## monoclinic Zr₂TaNbO₈F₂ (No. 3)
HSE06 results
mass density: 5.580 g cm⁻³
⟨dNN⟩: 1.936 angstrom
cell parameter a: 6.199 angstrom
b-axis lattice constant: 4.123 angstrom
unit-cell parameter c: 7.247 angstrom
interaxial angle β in the conventional cell: 90.06 degrees

## tetragonal Ti₂NiH₂ (No. 139)
PET-OMat-S (machine-learned potential) results
formation energy from the elements: -0.43 eV/atom

## Hg4SSe3 (Cm), on the lattice of Cd4SSe3
MACE-MPA-0 (machine-learned potential) results
lowest zone-center optical phonon frequency (negative if imaginary): 16.85 cm^-1

## antifluorite dilithium oxide, uniaxial strain ε = +4.5% along [001]
GGA-PBEsol results
calculated Eg: 4.71 eV
experiment: unstrained Li2O (Fm-3m): band gap 8.0 eV

## Fr2KTl3Cl6 (Amm2)
GGA-PBEsol results
formation energy from the elements: -1.43 eV/atom

## tetragonal Mg₄NbS₅ (No. 87)
MACE-MPA-0 (machine-learned potential) results
bulk elastic modulus: 84 GPa

## orthorhombic In₂S₂Te (No. 71), in the Lu₂S₂Te lattice
HSE06 results
calculated Eg: 0.26 eV

## rhombohedral Na₃LuI₆ (No. 146)
WC results
formation energy from the elements: -1.53 eV/atom